DFT results

FeI$_2$ (P$\bar{3}$m1), on the r2SCAN+U+rVV10 structure by G₀W₀@HSE06 => calculated smallest valence-to-conduction band separation at the same k-point 3.14 eV
CrCs$_2$O$_4$ (Pnma) by vdW-DF-cx => heat of formation -2.16 eV per atom [experiment: formation enthalpy = -341.57 kcal/mol (298 K)]
chalcopyrite GaCuTe$_2$ (I$\bar{4}$2d), on the r2SCAN+rVV10 structure by r2SCANh => calculated smallest valence-to-conduction band separation at the same k-point 1.36 eV [experiment: band gap = 1.23 eV (chalcopyrite)]
L10 PtFe by hybrid DFT (HSE06) => spin magnetic moment μ$_S$ on the iron atom 3.53 μB, spin magnetic moment μ$_S$ on the platinum atom 0.00 μB [experiment: ordered moment = 2.8 μB (for Fe, by neutron diffraction, on a bulk sample)]
AlLa (Cmcm) by PET-OMat (a learned potential that was trained on PBE), at its own relaxed structure and not DFT's => heat of formation -0.41 eV per atom
celestine (SrSO$_4$), on the r2SCAN structure by r2SCAN with independent particles and r2SCAN's gap, at long wavelengths => refractive index 1.69, birefringence Δn 0.0216 [experiment: refractive index = 1.62 (celestite, at 589 nm), size of the birefringence = 0.009 (celestine, at 589 nm, gamma minus alpha)]
KV$_2$O$_{13}$I$_3$ (Ima2) by PBE+D3 => a-axis length 13.848 Å, lattice parameter b 10.309 Å, lattice parameter c 7.962 Å [experiment: a = 14.136, b = 10.201, c = 8.064 Å (293 K, diffraction, on the paper's own axes)]
Li$_2$GeO$_3$ (Cmc2$_1$) by DFT-LDA => heat of formation -2.23 eV per atom
rhombohedral CsGeBr$_3$ (R3m) by r2SCAN+rVV10 => cohesive energy 3.10 eV per atom
LiI (Fm-3m) by hybrid DFT (HSE06) => electronic part of the relative permittivity (ε$_{el}$) 3.87 [experiment: electronic permittivity = 3.8 (tabulated)]
o-MnTbO$_3$ by revPBE => mean atomic volume 11.9 Å³ per atom [experiment: volume = 11.43 Å³/atom (diffraction)]
Ba$_4$B$_{11}$O$_{20}$F (Cmc2$_1$) by LAK => calculated band-gap energy 5.31 eV